First-principles data

Mn<sub>2</sub>FeO<sub>2</sub>(AsO<sub>4</sub>) in P-1, #2 / r2SCAN+U / formation enthalpy -1.79 eV per atom
ordered LiMg<sub>0.5</sub>Cd<sub>0.5</sub>P in P-4m2, #115 / r2SCAN / formation enthalpy -0.74 eV per atom
Ca<sub>3</sub>Rh<sub>4</sub>Ge<sub>4</sub> in I-43m, #217 / r2SCAN / formation enthalpy -0.83 eV per atom
HfVMn<sub>2</sub> in Fm-3m, #225 / PBEsol / formation enthalpy -0.10 eV per atom
aluminum phosphate-34 / r2SCAN+rVV10 / formation enthalpy -2.84 eV per atom; vs lab value: AlPO4 (berlinite, P3121): formation enthalpy -1733.4 kJ/mol (298.15 K)
Ce<sub>2</sub>ThO<sub>5</sub> in R-3m, #166 / r2SCAN / formation enthalpy -3.83 eV per atom
SrFeScO<sub>4</sub> in P-1, #2 / r2SCAN+U+rVV10 / formation enthalpy -2.90 eV per atom
sodium tellurite (Na<sub>2</sub>TeO<sub>3</sub>) in P3<sub>1</sub>, #144 / PBE / formation enthalpy -1.43 eV per atom; vs lab value: Na2TeO3 (P21/c): formation enthalpy -1003 kJ/mol
Ca<sub>2</sub>RhIrO<sub>6</sub> in C2/m, #12 / r2SCAN / formation enthalpy -1.92 eV per atom
MnCuZn in I4mm, #107 / r2SCAN / formation enthalpy -0.07 eV per atom
Ba<sub>2</sub>ZrReO<sub>6</sub> in Fm-3m, #225 / r2SCAN / formation enthalpy -2.97 eV per atom
Li<sub>2</sub>LaPd<sub>2</sub>As<sub>2</sub> in R-3m, #166 / r2SCAN / formation enthalpy -1.02 eV per atom
Na2OsF6 in P-31m / r2SCAN+rVV10 / formation enthalpy -2.44 eV per atom
SrCo<sub>2</sub>S<sub>2</sub> in I4/mmm, #139, treated as non-magnetic / r2SCAN / formation enthalpy -0.77 eV per atom
CuMnWS4 in P-42c / r2SCAN / formation enthalpy -0.62 eV per atom
Ca<sub>2</sub>SnCl<sub>6</sub> in R-3, #148 / r2SCAN+rVV10 / formation enthalpy -2.23 eV per atom
Pa<sub>3</sub>HfS<sub>4</sub> in Pm-3m, #221 / r2SCAN / formation enthalpy -1.63 eV per atom
ilmenite sodium antimonate / r2SCAN / formation enthalpy -1.79 eV per atom
HgAu<sub>2</sub>SiTe<sub>4</sub> in I-4, #82 / r2SCAN+rVV10 / formation enthalpy -0.03 eV per atom
CsNaAg<sub>2</sub>F<sub>5</sub> in P4/mmm, #123 / r2SCAN / formation enthalpy -2.03 eV per atom
Mg<sub>4</sub>TlSb<sub>3</sub> in P4/mmm, #123 / r2SCAN / formation enthalpy -0.39 eV per atom
La<sub>3</sub>Ni<sub>5</sub>Zn<sub>4</sub> in Cm, #8, treated as non-magnetic / r2SCAN / formation enthalpy -0.25 eV per atom
rubidium cadmium bromide (RbCdBr<sub>3</sub>) in Pnma, #62 / PBE / formation enthalpy -1.25 eV per atom; vs lab value: formation enthalpy -727 kJ/mol, or -1.507 eV per atom (by solution calorimetry)
NiZrI<sub>6</sub> in R3, #146 / r2SCAN+rVV10 / formation enthalpy -0.78 eV per atom
Rb<sub>5</sub>In<sub>4</sub>I<sub>9</sub> in P4, #75 / r2SCAN / formation enthalpy -1.15 eV per atom
BeF2 in I-43m / r2SCAN+rVV10 / formation enthalpy -3.49 eV per atom; vs lab value: BeF2 (phase not stated): formation enthalpy -1026.8 kJ/mol (298 K)
Cs<sub>2</sub>C<sub>7</sub>N<sub>10</sub> in P1, #1 / r2SCAN / formation enthalpy -0.12 eV per atom
La<sub>2</sub>BeTiO<sub>6</sub> in R-3, #148 / HSE06 / formation enthalpy -3.25 eV per atom
Li<sub>3</sub>Co<sub>2</sub>GaO<sub>6</sub> in P-3m1, #164 / r2SCAN+U / formation enthalpy -1.88 eV per atom
HgFe<sub>2</sub>TaO<sub>6</sub> in P-1, #2 / r2SCAN+U / formation enthalpy -1.95 eV per atom
La<sub>3</sub>ScAs<sub>5</sub> in P6<sub>3</sub>/mcm, #193 / PBE / formation enthalpy -1.30 eV per atom
SrMg<sub>2</sub>As<sub>2</sub> in P-3m1, #164 / HSEsol / formation enthalpy -1.11 eV per atom